DFT results

Bi, thin film exposing the (11-20) face, about 12 Å thick | DFT (PBE) | work function 4.23 eV
ordered GaP0.4As0.2Sb0.4 [R3m], Zn_Ga (next to 1 As and 3 Sb), 20% Zn | r2SCAN+D3(BJ) | computed energy of the lowest unoccupied state relative to the highest occupied state 0.000 eV
Al2CS [R3m], P_C, under -3.6% of biaxial strain in the (0001) plane (on the ordered crystal's own axes), 1 in 7 | r2SCAN meta-GGA | substitution energy E_sub 0.30 eV
cuprostibite (Cu2Sb), (001) surface, 18.4 Å film | DFT (PBEsol) (remark: doubtful: it includes the strain energy of another functional's geometry) | specific surface energy 0.66 J/m^2
ordered Sn0.5Ge1.5SiN4 [Pm], Ga_Si (site 1 of 2), 1 in 4 | rSCAN (remark: doubtful) | total spin magnetic moment of the cell 0.992 μ_B
NbWTe4 [Cm] | PBE+D3(BJ) | mean interlayer distance 6.644 angstrom
VPtSi [F-43m], (110) surface, 10.2 Å film | DFT (PBEsol) (remark: doubtful) | work function 4.70 eV
Be4NiSi [F-43m], Al substituting for Be, 1 in 16 | RPBE (remark: doubtful: it includes the strain energy of another functional's geometry) | substitution energy E_sub 1.48 eV
KNi2Se2(100) slab [I4/mmm], 3.9 Å film | r2SCAN meta-GGA | mean nearest-neighbour (NN) spacing 2.454 angstrom | film thickness t from the outermost nuclear positions 3.004 angstrom | smallest interatomic separation 2.236 angstrom
SnSiGe2O8 [P2/m] | SevenNet-0 (machine-learned potential) | formation enthalpy -1.85 eV/atom
layered hexagonal AlN [P63/mmc], neutral N vacancy, 32-atom cell, N-rich | MACE-MPA-0 (machine-learned potential) | defect formation enthalpy ΔH_f 4.27 eV
TaSi2(001) slab [I4/mmm], 8.2 Å film | DFT (PBEsol) | specific surface energy 2.17 J/m^2
TiPdGe [P31m], Si_Ge (next to 3 Pd and 6 Ti), 1 in 9 | DFT (PBE) | substitution energy E_sub -0.36 eV
ordered In0.5Al0.25Ga0.25Te [P3m1] | GW (G0W0 from PBE) | computed band gap 1.08 eV
Si4Ge3C [P-43m], Al_Si, 12.5% Al | DFT-LDA | density of states within about 0.4 eV of the Fermi energy 0.207 states/eV per atom
ordered Na0.5Li0.5Ta0.5Nb0.5O3 [R3] | DFT-LDA | volume per atom 11.0 A^3/atom
Si5C [P-6m2], Sn substituting for Si (site 3 of 5), 1 in 30 | r2SCAN meta-GGA | density of states within about 0.4 eV of the Fermi energy 0.131 states/eV per atom
Sb2Se2Te [R-3m], 2D sheet, 1 layer | HSE06 hybrid DFT | computed direct gap E_g,dir 1.354 eV
K2NaNb3S9 [P3m1] | PET-OMat-S+D3(BJ) (machine-learned potential) | formation enthalpy -1.01 eV/atom
Nb2N3 [P-3m1], (10-10) surface, 10.4 Å film | r2SCAN meta-GGA | specific surface energy 2.11 J/m^2
2H-WSSe, 2D sheet, 2 layers | DFT (PBE) | hole effective mass (harmonic mean over directions) 1.027 mₑ
ScTlS2 [P63/mmc] | DFT (PBE) | cell length a 3.804 angstrom | c 15.00 angstrom | calculated density 5.539 g/cm³ | mean nearest-neighbour (NN) spacing 2.760 angstrom | smallest interatomic separation 2.611 angstrom [expt.: a = 3.761, c = 14.942 Å (powder)]
ordered Cd0.5Mg0.5BrI [Pmm2], Te_Br (next to 2 Cd), 25% Te | PBE+D3(BJ) | total spin magnetic moment of the cell 1 μ_B | largest on-site spin moment 0.429 μ_B
PbSi2C3 [P63mc], neutral C-on-Si antisite (site 2 of 2), 36-atom cell, from the pure elements | TPSS (remark: doubtful: it includes the strain energy of another functional's geometry) | defect formation enthalpy ΔH_f 4.61 eV